MACE-MPA-0 (machine-learned potential) gives CdCoO2 (P4/mmm, tetragonal) (remark: without LO-TO splitting) a highest phonon wavenumber at q = 0 (without LO–TO splitting) of 441 cm-1.

DFT-PBEsol gives TaMo3Ru10Co2 (I4/mmm) (at 2.5 GPa) a DOS within ~0.4 eV of E_F of 0.973 states/eV per atom.

LAK gives orthorhombic Bi2Se3 (Pnma) (+1.5% biaxial strain in the (001) plane) a calculated minimum direct band gap of 1.433 eV. In the lab, unstrained Bi2Se3 (tetradymite, R-3m) shows a band gap of 0.27 eV (298 K).

DFT-HSE06 predicts that MnSnSe4 (P2/m, monoclinic) (++−− spin pattern) has a magnetic moment of 0.00 μ_B/atom.

PET-OMat-S+D3(BJ) (machine-learned potential) predicts that S (sulphur) (P3_221, trigonal) (+1.5% [0001] uniaxial strain) has a volume per atom of 23.6 Å^3/atom. In the lab, unstrained S (Fddd) shows a volume of 25.76 Å³/atom (298 K, diffraction).

GAM gives KIrSe2 (P-3m1, trigonal) a C13 of 25.60 GPa, a C33 of 74.73 GPa, a C44 of 23.29 GPa, a VRH Poisson's ratio of 0.253, a polycrystalline longitudinal sound velocity of 3.728 km s⁻¹ and a polycrystalline shear wave velocity of 2.144 km s⁻¹.

DFT (LDA) gives TiMoCo (Imm2, orthorhombic) a calculated E_g of 0.00 eV.

DFT-PBEsol gives MnRh2WO8 (Cmmm, orthorhombic) ((100)-plane biaxial strain: -3.6%, cell clamped out of plane) a DOS within ~0.4 eV of E_F of 0.408 states/eV per atom, a spin polarization ratio near the Fermi energy of 9.52 % and a maximum atom-resolved spin moment of 1.994 μ_B.

r²SCAN+rVV10 gives Ba2Li2STeF2 (P4mm, tetragonal) an a of 4.322 Å, a c-axis lattice parameter of 9.393 Å, a crystal density of 4.600 g/cm3 and a mean nearest-neighbor separation of 2.608 Å.

r²SCAN+D3(BJ) predicts that WTiMo2S8 (Imm2, orthorhombic) (+2.4% [001] uniaxial strain) has a volume per atom of 18.4 Å^3/atom.

DFT-r2SCAN predicts that Ta3W2Mo3 (Pmmm) (-1% biaxial strain in the (001) plane) has a calculated E_g of 0.00 eV.

CHGNet 0.3.0 (machine-learned potential) predicts that Ba5Hf4O13 (I4/mmm, tetragonal) (-2% [001] uniaxial strain) has an elastic strain energy of 3.641 meV per atom and a σ (uniaxial, tension positive) of -3.926 GPa.

PET-OMat-S (machine-learned potential) gives FeNi6Cu (P4/mmm, tetragonal) a ΔH_f of -0.04 eV per atom.

DFT-r2SCAN predicts that LaAlS3 (R-3c, rhombohedral) (+3% [1-100] uniaxial strain) has a calculated minimum direct band gap of 1.780 eV.

r²SCAN+D3(BJ) predicts that LuGa2Al2 (I4/mmm, tetragonal) (+2% (001) biaxial strain) has a calculated E_g of 0.00 eV.

DFT (LDA) gives C26H18N4Ni (Cmc21) (at 3 GPa) an average electron effective mass of 1.98 mₑ.